DFT results

ScSbSeTe2, Sn incorporated on the Sb sublattice (Sn_Sb) in a sheet, 1 of 7 replaced by r2SCAN meta-GGA => cell length a 4.121 Å, vertical distance between the top and bottom atoms 7.100 Å, average distance from the dopant site to its 3 nearest neighbors 2.940 Å, areal strain based on area per atom -1.217 %
HfWO5 (Pm, monoclinic), N incorporated on the O sublattice (N_O) (site 2 of 5), N doping level: 20% by DFT (PBEsol) => cell length a 3.838 Å, cell parameter along the b axis 3.812 Å, c 6.554 Å, average distance from the dopant site to its 2 nearest neighbors 2.035 Å, lattice volume change on a per-atom basis -0.303 %
HfTaNb2C4 (P4mm) by r2SCAN meta-GGA => cell length a 3.194 Å, c 9.018 Å
Hf5ZrN6 (C2/m, monoclinic), O incorporated on the N sublattice (O_N) (site 2 of 2), O doping level: 5.56% by DFT (PBEsol) => cell length a 5.511 Å, cell parameter along the b axis 9.547 Å, c 5.521 Å, average distance from the dopant site to its 6 nearest neighbors 2.326 Å, lattice volume change on a per-atom basis 0.111 %
fcc Pt by DFT (PBEsol) => cell length a 3.918 Å, D_calc 21.55 g/cm^3, mean nearest-neighbour distance 2.770 Å, shortest interatomic distance d_min 2.770 Å; vs lab value: a = 3.92 Å (cubic), density = 21450 kg/m³ (cubic, 293 K)
RuIrSi4 (R-3m) by DFT (PBEsol) => cell length a 3.829 Å, c 21.26 Å, D_calc 7.486 g/cm^3, mean nearest-neighbour distance 2.456 Å, shortest interatomic distance d_min 2.451 Å
Mo4Se5Te3 (P3m1, trigonal), Sb incorporated on the Te sublattice (Sb_Te) (site 2 of 3), 1 of 9 replaced by PBE+D3(BJ) => cell length a 3.342 Å, c 26.29 Å, average distance from the dopant site to its 3 nearest neighbors 2.782 Å, lattice volume change on a per-atom basis -0.506 %
krutaite (CuSe2), Ni incorporated on the Cu sublattice (Ni_Cu), 1 of 8 replaced by DFT (PBEsol) => cell length a 6.024 Å, average distance from the dopant site to its 6 nearest neighbors 2.426 Å, lattice volume change on a per-atom basis -1.150 %
TaTi3Si4 (Pmmm, orthorhombic) by DFT (PBE) => cell length a 3.595 Å, cell parameter along the b axis 4.405 Å, c 7.569 Å
ScInN2 (P4/mmm, tetragonal), Cd incorporated on the In sublattice (Cd_In), 1 of 8 replaced by DFT (PBEsol) => cell length a 3.224 Å, c 4.602 Å, average distance from the dopant site to its 6 nearest neighbors 2.339 Å, lattice volume change on a per-atom basis 0.163 %
ScGe2SbTe5 (P3m1, trigonal), Zr incorporated on the Sc sublattice (Zr_Sc), 1 of 4 replaced by rev-vdW-DF2 => cell length a 4.198 Å, c 17.17 Å, average distance from the dopant site to its 6 nearest neighbors 2.946 Å, lattice volume change on a per-atom basis -0.107 %
Pb6S5Se (C2/m, monoclinic) by DFT (PBE) => cell length a 14.16 Å, cell parameter along the b axis 4.269 Å, c 12.08 Å, D_calc 7.452 g/cm^3, mean nearest-neighbour distance 2.997 Å, angle β between the conventional lattice vectors a and c 115.2 °
GeSi14C (P3m1, trigonal), Ga incorporated on the Ge sublattice (Ga_Ge), 1 of 4 replaced by DFT (PBEsol) => cell length a 3.744 Å, c 24.97 Å, average distance from the dopant site to its 4 nearest neighbors 2.344 Å, lattice volume change on a per-atom basis -0.065 %
Fe3Ni2 (C2/m) by DFT (PBE) => cell length a 8.314 Å, cell parameter along the b axis 2.505 Å, c 6.216 Å
alpha-quartz SiO2 (P3121) by DFT (PBEsol) => cell length a 4.959 Å, c 5.453 Å, D_calc 2.578 g/cm^3, mean nearest-neighbour distance 1.621 Å, shortest interatomic distance d_min 1.621 Å; vs lab value: a = 4.913, c = 5.405 Å (quartz, 298 K), density = 2.7 g/cm³ (quartz, specific gravity)
AlPO4 (P21, monoclinic) by DFT (PBE) => cell length a 5.082 Å, cell parameter along the b axis 8.498 Å, c 5.162 Å, D_calc 2.087 g/cm^3, mean nearest-neighbour distance 1.579 Å, angle β between the conventional lattice vectors a and c 119.5 °; vs lab value: AlPO4 (berlinite (α-quartz type), P3121): density = 2.618 g/cm³ (298 K, X-ray diffraction)
CoSe (P63/mmc, hexagonal) by DFT (PBEsol) => cell length a 3.551 Å, c 5.104 Å, D_calc 8.219 g/cm^3, mean nearest-neighbour distance 2.415 Å, shortest interatomic distance d_min 2.415 Å; vs lab value: a = 3.61, c = 5.28 Å (NiAs type, composition may deviate from nominal), density = 7.65 g/cm³ (NiAs type)
rutile SnO2 (P42/mnm), under +3% of biaxial strain in the (001) plane by DFT-LDA => cell length a 4.872 Å; vs lab value: unstrained SnO2 (P42/mnm): a = 4.737, c = 3.185 Å (diffraction)
TlIn3SbBi3 (Amm2, orthorhombic), Zn incorporated on the In sublattice (Zn_In) (4-fold site), Zn doping level: 8.33% by DFT (PBE) => cell length a 4.959 Å, cell parameter along the b axis 9.961 Å, c 9.903 Å, average distance from the dopant site to its 4 nearest neighbors 2.956 Å, lattice volume change on a per-atom basis -1.157 %
CsMo3Se3 (P63/m, hexagonal) by DFT (PBEsol) => cell length a 9.535 Å, c 4.471 Å; vs lab value: a = 9.544, c = 4.5 Å (Tl2Mo6Se6 type, single crystal, X-ray diffraction)
GeSi2N4 (Pm, monoclinic), C incorporated on the N sublattice (C_N) (site 2 of 8), C doping level: 6.25% by r2SCAN meta-GGA => cell length a 7.812 Å, cell parameter along the b axis 2.958 Å, c 7.806 Å, average distance from the dopant site to its 3 nearest neighbors 1.839 Å, lattice volume change on a per-atom basis 1.378 %
La2Y2N3F3 (Pm) by DFT (PBEsol) => cell length a 6.052 Å, cell parameter along the b axis 3.737 Å, c 6.996 Å, angle β between the conventional lattice vectors a and c 91.65 °
MoTe2, W substituting for Mo in a sheet, 1 in 12 by DFT (PBEsol) => cell length a 3.485 Å, vertical distance between the top and bottom atoms 3.607 Å, average distance from the dopant site to its 6 nearest neighbors 2.707 Å, areal strain based on area per atom 0.037 %
tohdite (HAl5O8), Si incorporated on the Al sublattice (Si_Al) (site 1 of 3), 1 of 10 replaced by r2SCAN meta-GGA => cell length a 5.601 Å, c 8.909 Å, average distance from the dopant site to its 6 nearest neighbors 2.023 Å, lattice volume change on a per-atom basis 2.614 %
Ga4PAs3 (Amm2, orthorhombic), Se incorporated on the As sublattice (Se_As) (site 1 of 2), 1-in-12 doping, with -1.5% equibiaxial strain parallel to (001) by DFT (PBEsol) => cell length a 3.905 Å, cell parameter along the b axis 7.806 Å, c 11.43 Å, average distance from the dopant site to its 4 nearest neighbors 2.525 Å, lattice volume change on a per-atom basis 0.756 %
Bi2Te3 (R-3m, rhombohedral) by PBE+D3(BJ) => cell length a 4.392 Å, c 30.22 Å, D_calc 7.900 g/cm^3, mean nearest-neighbour distance 3.106 Å, average spacing between neighboring layers 10.07 Å; vs lab value: a = 4.389, c = 30.483 Å (rhombohedral layered, single crystal, hexagonal setting, X-ray diffraction), density = 7.74 g/cm³ (hexagonal, 298 K)
YTh3 (Pm-3m) by r2SCAN meta-GGA => cell length a 5.058 Å
Al4N3P (P3m1, trigonal), S incorporated on the P sublattice (S_P), 1 of 4 replaced by DFT (PBEsol) => cell length a 3.260 Å, c 10.84 Å, average distance from the dopant site to its 4 nearest neighbors 2.294 Å, lattice volume change on a per-atom basis -0.110 %
GaAl3O6 (R3, rhombohedral) by DFT (PBE) => cell length a 4.871 Å, c 13.24 Å
Li2Mg3As2Se (P4/mmm, tetragonal), Sb incorporated on the Mg sublattice (Sb_Mg) (9-fold site), Sb doping level: 8.33% by DFT (PBEsol) => cell length a 3.877 Å, c 9.976 Å, average distance from the dopant site to its 9 nearest neighbors 2.833 Å, lattice volume change on a per-atom basis 1.685 %
In2Ga2SSe3 (P3m1), Pb substituting for Ga (next to 1 In and 3 Se), under +1% of biaxial strain in the (0001) plane (on the ordered crystal's own axes), 1 in 8 by PBE+D3(BJ) => cell length a 3.889 Å, c 16.20 Å, average distance from the dopant site to its 4 nearest neighbors 2.836 Å, lattice volume change on a per-atom basis 0.856 %
LiSbTe2 (P-421m, tetragonal) by DFT (PBEsol) => cell length a 7.345 Å, c 4.275 Å, D_calc 5.527 g/cm^3, mean nearest-neighbour distance 2.866 Å, shortest interatomic distance d_min 2.828 Å